Simulation summary

Task: estimate the r2SCAN+rVV10 result for SnHgAg2Te2Se2 (C2, monoclinic).
Answer: density 6.48 g/cm³, energy above competing phases 41 meV/atom and cohesive energy 2.82 eV/atom

Task: estimate the r2SCAN result for zircon-type VSmO4.
Answer: volume 14.1 Å³/atom
As measured, it has a volume of 13.89 Å³/atom (diffraction).

Q: What does r2SCAN+rVV10 give for Al5Ca (P6/mmm, hexagonal)?
A: The volume is 19.6 Å³/atom.

Q: What does HSE06 give for InZn2NaTe4 (I-42m, tetragonal)?
A: The theoretical band gap is 1.92 eV.

Task: estimate the HSE06 result for Sr2Sc2B4O11 (P-1, triclinic).
Answer: theoretical least direct gap 6.56 eV

Q: What does r2SCAN+rVV10 give for C5H3O5N3 (Pna21)?
A: The formation energy is -0.23 eV/atom.

Q: What does a search for hops corrected in HSE06 (with a learned potential, which alone relaxed some or all structures) give for TiFe2O5 (C2/c, monoclinic) (remark: here with no correction for the supercell's size)?
A: The migration barrier for interstitial Cu along the easiest path, by HSE06 is 0.335 eV.

Task: estimate the r2SCAN+U result for CoCu8Sr7O16 (Cm, monoclinic).
Answer: formation energy -1.82 eV/atom